Simulation summary

According to HSE06, In2Ga3P2As3 (space group Imm2) has an atomic volume of 24.0 A^3/atom.
According to HSE06, KFePb2O6 (space group R3) (remark: not the ground state; doubtful: it relaxed to a cell whose proportions differ from the given one's by over 8%) has an atomic volume of 16.0 A^3/atom.
At the PBEsol level, strontium nitride (space group R-3c) shows an atomic volume of 22.0 A^3/atom.
At the LDA+U level, La2PSb (space group P4/mmm) shows an atomic volume of 29.7 A^3/atom.
At the MACE-MPA-0+D3(BJ) (machine-learned potential) level, In3Ga4P6As (space group R3m) (-1.5% biaxial strain in the (0001) plane) shows an atomic volume of 22.6 A^3/atom.
According to HSE06, YVSe4 (space group I41/a) has an atomic volume of 24.9 A^3/atom.
According to SevenNet-0 (machine-learned potential), Li2SnGeSe3S (space group Cm) (ε_biax = +1.6% in the (100) plane) has an atomic volume of 24.9 A^3/atom.
According to PET-OMat-S (machine-learned potential), CsAuTe2Se (space group C2/c) has an atomic volume of 40.2 A^3/atom.
According to r2SCAN, RbIO3 (space group Pmn21) has an atomic volume of 18.7 A^3/atom. As measured, RbIO3 (Pm-3m) has a volume of 18.47 Å³/atom (diffraction).
According to PBEsol, MoRh (space group P21/m) (remark: doubtful: it relaxed to a cell whose proportions differ from the given one's by over 8%) has an atomic volume of 14.2 A^3/atom.
At the HSE12s+SOC level, Li2GeSe3 (space group Imm2) shows an atomic volume of 23.5 A^3/atom.
At the r2SCAN+SOC level, Zn3Si (space group Cmmm) shows an atomic volume of 14.6 A^3/atom.